When monoclinic Al<sub>2</sub>As<sub>4</sub>Ca<sub>3</sub> (No. 15) is calculated with HSE06, the theoretical widest gap in the density of states around E<sub>F</sub> is 1.722 eV and the theoretical energy gap between occupied and unoccupied states is 1.722 eV. We ran r²SCANh on cubic LiPbRhZr (No. 216) and found that its theoretical widest gap in the density of states around E<sub>F</sub> is 1.789 eV and its theoretical energy gap between occupied and unoccupied states is 1.789 eV. In the lab, TaNO (C2/m) shows an optical gap of 2.15 eV (roughly, at an unstated temperature). We ran optPBE-vdW on TaNO (C2/m) and found that its theoretical widest gap in the density of states around E<sub>F</sub> is 2.297 eV and its theoretical energy gap between occupied and unoccupied states is 2.297 eV. When substitutional molybdenum in trigonal germanium (No. 164) (1 out of 36) is calculated with B3LYP, the theoretical widest gap in the density of states around E<sub>F</sub> is 1.309 eV, the theoretical energy gap between occupied and unoccupied states is 1.309 eV, the net spin magnetization integrated over the cell is 2 μ_B and the largest on-site spin moment is 1.613 μ_B.